Computed values

compound, space group, system, method, remark, bulk modulus [GPa], lab value
MnNi6Co intermetallic, "Amm2, orthorhombic", -, SevenNet-l3i5 (machine-learned potential), -, 178, -
Hg2SeS, P3m1, -, Stillinger-Weber (force field), -, 59, -
ZrTiNbN3 (zirconium titanium niobium nitride), "P3m1, trigonal", -, PET-OMAD-S (machine-learned potential), -, 265, -
Pb2Cd2Se2TeS, Pm, 1 + 1 superlattice, PET-OMAD-S (machine-learned potential), -, 46, -
Li6O2BrCl, "P4/mmm, tetragonal", (1+1) SL, PBEsol, -, 55, -
Mg3Sn3S4Se2, "P2/m, monoclinic", (1+1) SL, MACE-MPA-0 (machine-learned potential), -, 43, -
In4P2SbAs, "P-4m2, tetragonal", (1+1) SL, PET-MAD-S 1.6+D3(BJ) (machine-learned potential), -, 58, -
MnFeNi2 intermetallic, "I4/mmm, tetragonal", -, MEAM (force field), doubtful: it relaxed to a cell whose proportions differ from the given one's by over 8%, 176, -
CaH2 (calcium hydride), "Fm-3m, cubic", -, PBEsol, -, 46, -
FeCoNi intermetallic, "Pmc2_1, orthorhombic", (2+2) SL, PET-OMat-S (machine-learned potential), -, 126, "FeCoNi (alloy, Fm-3m): bulk modulus = 177 GPa (from single-crystal sound velocities)"
PdPtSi2 (palladium platinum silicide), "P2_1/m, monoclinic", (1+1) SL, PET-MAD-S 1.6 (machine-learned potential), -, 156, -
Mg2ZnCdO4, P-4m2, 1 + 1 superlattice, PBEsol, -, 122, -
HfSnCl8, P-1, 2 + 2 superlattice, PET-OMAD-S+D3(BJ) (machine-learned potential), -, 14, -
Mg2CdAsP, "Pmm2, orthorhombic", (1+1) SL, MACE-MPA-0 (machine-learned potential), -, 58, -
BeFeNiSi (beryllium iron nickel silicide), "F-43m, cubic", -, SevenNet-0 (machine-learned potential), -, 194, -
GaSb (gallium antimonide), -, -, PET-OMAD-S (machine-learned potential), -, 48, bulk modulus = 56.3 GPa (zincblende)